Simulation summary

## Cs$_3$PdH$_3$ (P4/mmm)
DFT-r2SCAN results
volume: 28.9 Å³ per atom

## Fe$_3$CoB$_2$ (Pma2)
DFT-r2SCAN results
computed band gap: 0.00 eV

## RbSbSe$_3$ (C2/m)
optB86b-vdW results
density: 4.03 g/cm³
energy above competing phases: 128 meV/atom

## CaAu$_2$Al (P6$_3$/mmc)
the learned potential PET-MAD, at its own relaxed structure and not DFT's results
volume by a learned potential: 21.02 Å³ per atom
formation energy by a learned potential: -0.695 eV per atom
energy above rivals by a learned potential: 24 meV per atom

## TlMoCl$_6$ (R3)
r²SCAN+U+rVV10 results
net magnetic moment: 0.00 μB per atom

## Sc$_4$(SO$_3$)(SO$_4$)$_5$ (P1)
DFT-r2SCAN results
volume: 14.7 Å³ per atom

## Mg$_2$Ir$_2$BeB (P3$_2$12)
DFT-r2SCAN results
density: 9.44 g/cm³
cohesive energy: 5.07 eV/atom
states at Fermi level: 0.44 per eV per atom

## NaRh$_6$SiP$_3$ (P$\bar{6}$m2)
DFT-r2SCAN results
bulk modulus: 210 GPa

## LiSnN (R3m)
DFT-HSE06 results
computed least direct gap: 2.23 eV

## BaNd$_2$MnS$_5$ (I4/mcm)
DFT-r2SCAN results
volume: 23.9 Å³ per atom
measured: volume 23.64 Å³/atom (diffraction)

## α-sodium manganese dioxide (C2/m)
DFT-PBEsol results
volume: 10.7 Å³ per atom
measured: volume 10.70 Å³/atom (diffraction)

## orthorhombic AlLiSe2 (Pmc2_1, no. 26)
DFT-HSE06 results
volume: 23.1 Å³ per atom

## Ni$_2$PdBr$_6$ (C2/m), double counting: following, kelvin: 600
PBEsol+DMFT at 600 K, paramagnetic results
gap of the paramagnet by DMFT: 0.9 eV
paramagnet's largest lasting local moment along one axis by DMFT: 1.9 μB
largest instantaneous local moment along one axis by DMFT: 1.90 μB

## Gd$_3$Ni$_2$ (Cmcm)
DFT-PBE results
largest atomic moment: 6.98 μB
magnetisation: 0.00 T
size of the spin polarisation at Fermi level: 0.0 %
lead of parallel spins over the best other order: -10 meV per magnetic atom
measured: Gd3Ni2 (C2/m): net moment 4.2 μB/atom (at 5 K, by magnetisation, on a polycrystal)

## Re4OsAl3 (P4/mmm)
DFT-r2SCAN results
net magnetic moment: 0.00 μB per atom

## Yb2ZrS4 (C2/m)
DFT-r2SCAN results
largest atomic moment: 0.20 μB
magnetisation: 0.00 T
lead of parallel spins over the best other order: -5.2 meV per magnetic atom